With PET-OMat-S (machine-learned potential), we obtain for chalcopyrite copper gallium selenide (No. 122) (P = 4 GPa) (remark: without LO-TO splitting) an ω_max(Γ) of 251 1/cm. Experiment gives CuGaSe2 (chalcopyrite, I-42d) at ambient pressure a highest zone-centre phonon of 273 cm⁻¹ (single crystal, E mode, Raman). With DFT (PBEsol), we obtain for WTiSi2 (Pmc21) (+3% biaxial strain in the (001) plane) a density of states within about 0.2 eV of the Fermi energy of 0.700 states/eV per atom, a strain energy of 25.51 meV atom⁻¹ and an average in-plane stress (tensile positive) of 9.514 GPa. Calculations on wurtzite gallium(III) arsenide with MS2 yield a volume per atom of 23.0 Å^3/atom. Measurements on GaAs (F-43m) find a volume of 22.59 Å³/atom (diffraction). With DFT (PBE), we obtain for orthorhombic sodium tantalum oxide (No. 62) (under uniaxial strain of +2% in the [001] direction, other dimensions fixed) a calculated minimum direct energy gap of 2.506 eV. When unstrained NaTaO3 (orthorhombic perovskite, Pnma) is measured, the band gap is 4.0 eV. With DFT (PBEsol), we obtain for InGa2N2Sb (No. 44) a density of states within about 0.2 eV of the Fermi energy of 0.184 states/eV per atom. With MACE-MPA-0 (machine-learned potential), we obtain for CrTi2N3 (No. 164) a wavenumber of the lowest-lying optical phonon at the Brillouin zone centre (negative if imaginary) of 152.0 1/cm. Calculations on an ultrathin sheet of SnGeS2Se2 (-2% uniaxial strain along the shortest lattice vector) with DFT (r2SCAN) yield a VBM depth below vacuum of 5.94 eV. Calculations on BaSrZr2O6 (P4/mmm) with DFT (PBEsol) yield a calculated VBM–CBM gap of 3.22 eV.